Simulation summary

Within r²SCAN+rVV10, C₆H₄S₄ (P2₁/c, no. 14) is found to have a formation energy per atom of 0.20 eV/atom.
Within r²SCAN+rVV10, strontium selenide (P6₃/mmc, no. 194) is found to have a mean atomic volume of 30.8 A^3/atom. In experiments on SrSe (Fm-3m), the volume is 30.23 Å³/atom (diffraction).
Ti4Rh3Pd2 (C2/m) was studied in r2SCAN, where its L* equals 78, its colour parameter a* equals 0.00, its b* value equals -1 and its CIELAB chroma C* equals 1.
Within r2SCAN, Co1 Sc1 V1 (Imma, no. 74) is found to have an electric field gradient (EFG) Vzz at scandium nuclei of 2.29 ×10²¹ V/m², an EFG asymmetry (Sc) of 0.93, an absolute value of eQV_zz/h at the scandium nucleus of 12.2 MHz, a highest nuclear quadrupole resonance frequency of scandium of 2.37 MHz, an electric field gradient (EFG) Vzz at vanadium nuclei of 3.09 ×10²¹ V/m² and an EFG asymmetry (V) of 0.30.
La1 O20 Zr9 (P1, no. 1) was studied in r2SCAN, where its La 5d orbital occupancy per atom equals 1.2, its centroid of the occupied La 5d PDOS (E_VBM = 0) equals -2.77 eV, its La 4f orbital occupancy per atom equals 0.2, its centroid of the occupied La 4f PDOS (E_VBM = 0) equals -1.54 eV, its Zr 4d orbital occupancy per atom equals 1.7 and its centroid of the occupied Zr 4d PDOS (E_VBM = 0) equals -3.17 eV.
Within r2SCAN, Ni4 Sn2 Y3 (C2/m, no. 12) is found to have a spectral extent of optical hyperbolicity of 0.00 eV and an interband ε2 averaged over 800–2500 nm of 36.
Within r2SCAN, Cu1 Mg3 Pd1 Rh1 Y3 (P6̄, no. 174) is found to have a formation energy per atom of -0.53 eV/atom.
Al12 Ru1 (Im3̄, no. 204) was studied in r2SCAN, where its electric field gradient (EFG) Vzz at ruthenium nuclei equals 0.00 ×10²¹ V/m², its electric field gradient (EFG) Vzz at aluminum nuclei equals 1.19 ×10²¹ V/m², its EFG asymmetry (Al) equals 0.44, its absolute value of eQV_zz/h at the aluminum nucleus equals 4.23 MHz and its highest nuclear quadrupole resonance frequency of aluminum equals 1.23 MHz.
Br6 Hf1 In1 Li1 (P3̄1c, no. 163) was studied in r²SCAN+rVV10, where its electric field gradient (EFG) Vzz at lithium nuclei equals 0.00 ×10²¹ V/m², its electric field gradient (EFG) Vzz at indium nuclei equals -0.90 ×10²¹ V/m², its EFG asymmetry (In) equals 0.00, its absolute value of eQV_zz/h at the indium nucleus equals 16.8 MHz, its highest nuclear quadrupole resonance frequency of indium equals 2.81 MHz and its electric field gradient (EFG) Vzz at hafnium nuclei equals -1.21 ×10²¹ V/m².
Ce1 Np2 Rb2 S6 (C2/m, no. 12) was studied in r²SCAN+rVV10, where its electron effective mass mn* (density of states) equals 2.9 m_0, its conduction-band effective DOS at room temperature equals 1.2e+20 per cm³, its CB1–CB2 separation within the CBM spin channel equals 0.03 eV, its opposite-spin CB edge relative to the overall CB minimum equals 0.77 eV, its effective mass (holes) equals 7.6 m_0 and its DOS effective mass m*_DOS (holes) equals 9.0 m_0.
Within r2SCAN, Ac1 Ag1 F8 Hg2 (I4̄m2, no. 119) is found to have a formation energy per atom of -2.47 eV/atom.
C₂₄H₂₀FeN₁₀O₂ (P1̄, no. 2) was studied in r²SCAN+rVV10, where its N 2p orbital occupancy per atom equals 3.4, its centroid of the occupied N 2p PDOS (E_VBM = 0) equals -5.24 eV, its H 1s orbital occupancy per atom equals 0.6 and its centroid of the occupied H 1s PDOS (E_VBM = 0) equals -7.70 eV.